DFT results

Calculations on the point defect Ca_Y in H3O3Y (P63) (1 out of 4) with GGA-PBEsol yield a unit-cell parameter a of 6.209 Å, a unit-cell edge length c of 3.504 Å, a mean dopant–neighbour distance over the 12 closest atoms of 2.496 Å and a relative variation of the volume per atom of 0.649 %.
With GGA-PBEsol, we obtain for a (110) film of CoAl (about 8 Å thick, with Ga for the outermost Al) an electron work function of 4.96 eV.
Calculations on the (001) surface of alpha-cristobalite SiO2 (P41212) (8.9 Å film) with PBE0@PBE yield a theoretical lowest direct bandgap of 6.450 eV. In the lab, bulk SiO2 (P42/mnm) shows an optical gap of 8.75 eV (single crystal, 290 K, optical absorption threshold).
With GGA-PBEsol, we obtain for the point defect Zn_Ga (3-fold site) in CGa2S (R3m) (1 out of 14) a unit-cell edge length c of 18.30 Å and a relative variation of the volume per atom of 0.018 %.
With PET-OMat-S (machine-learned potential), we obtain for the point defect Co_Rh in AsLiRh2 (Fm-3m) (1 out of 16) a substitution energy of 0.70 eV.
With HSE06+D3(BJ), we obtain for HgSTeZn (P3m1) a theoretical lowest direct bandgap of 0.599 eV.
Calculations on AuCu2Sn (Cmcm) with PET-OMAD-S (machine-learned potential) (remark: without LO-TO splitting) yield a highest phonon wavenumber at q = 0 (without LO–TO splitting) of 186 cm⁻¹.
Calculations on the point defect Cd_Ga in A15 GaNb3 (1 out of 8) with SevenNet-0 (machine-learned potential) yield a substitution energy of 1.64 eV.
With GGA-PBEsol, we obtain for the (001) surface plane of MoSi2-type Ti2Zn (film thickness 21.4 Å) an average DOS within approximately ±0.2 eV of the Fermi level of 1.180 states/eV per atom.
With PET-OMat-S+D3(BJ) (machine-learned potential), we obtain for ordered Sb2Se1.5Te1.5 (P2/m) a B0 of 37 GPa.
With GGA-PBEsol, we obtain for the point defect V_Zr× in C15 Zn2Zr (24-atom supercell) an average DOS within approximately ±0.4 eV of the Fermi level of 0.774 states/eV per atom.
With GGA-PBEsol, we obtain for the point defect Si_Ga (site 3 of 3) in ordered Ga1.5Al0.5O3 (Cm) (1 out of 9) a substitution energy of -0.53 eV.
With AM05, we obtain for the point defect V_Si× (site 1 of 2) in ordered Sn0.2Si0.3Ge0.5 (Cm) (30-atom supercell, elemental reference states) (remark: doubtful: it includes the strain energy of another functional's geometry) a defect formation energy of 2.13 eV.
Calculations on the (010) surface plane of GeMoSi (Fdd2) (film thickness 8.8 Å) with LDA yield an electron work function of 4.61 eV.
Calculations on the point defect In_As× (site 1 of 5) in ordered In0.4Ga0.6As (P1) (30-atom supercell) with GGA-PBEsol yield a mean radial displacement of the defect's first coordination shell (positive outward) of 0.109 Å and a largest host-atom relaxation distance of 0.269 Å.
Calculations on Ag7AuZn8 (Pm-3m) with GGA-PBE (remark: doubtful) yield an average DOS within approximately ±0.4 eV of the Fermi level of 0.239 states/eV per atom.
Calculations on a 2D form of AlSe (C2/m) (4L) with optB88-vdW yield an IP of 5.01 eV.
With GGA-PBE, we obtain for the (11-20) surface plane of ordered ZnS0.5Se0.5 (P3m1) (film thickness 7.9 Å) a theoretical lowest direct bandgap of 2.327 eV.
With HSE, we obtain for the point defect Si_Ga in GaIn3SSe3 (P3m1) (1 out of 4) (remark: doubtful) a theoretical width of the largest electronic gap close to EF of 0.786 eV, a cell spin magnetic moment of 0.500 μB and a highest spin magnetic moment among all atomic sites of 0.035 μB.
With GGA-PBE, we obtain for InSb (P4/mmm) (remark: doubtful: the cell and its end members may not have kept one structure) a ΔE_mix vs. I4/mmm In and I4/mmm Sb of -27.74 meV per atom.
With GGA-PBEsol, we obtain for Pb3SSe2SnTe (Pmmm) a formation energy of -0.46 eV atom⁻¹.
With HSE03, we obtain for the point defect Na_Li (site 1 of 2) in InLi2O4Sc (I-4m2) (1 out of 8) a theoretical width of the largest electronic gap close to EF of 4.218 eV and a theoretical HOMO-LUMO energy gap ΔEHL of 4.218 eV.
With r²SCAN, we obtain for the point defect Cl_Se (next to 3 Cd and 1 Mn) in CdMnSe2 (Cm) (1 out of 16) a substitution energy of 0.82 eV.
Calculations on the point defect V_Li× (6-fold site) in Li3N (P6/mmm) (32-atom supercell) with LDA yield a highest spin magnetic moment among all atomic sites of 0.244 μB.